First-principles data

Mg3Hg [Pm-3m] was studied in PET-OMAD-S (machine-learned potential), where its longitudinal acoustic velocity (polycrystalline average) equals 3.646 km s⁻¹, its transverse elastic wave velocity in the polycrystal equals 1.675 km s⁻¹ and its θ$_D$^el equals 204.5 K.
CO2 [Ima2] (-2% biaxial strain in the (010) plane) was studied in MACE-MPA-0 (machine-learned potential), where its volume equals 9 Å³ per atom. Measurements on unstrained CO2 (Pa-3) find a volume of 14.82 Å³/atom (150 K, diffraction).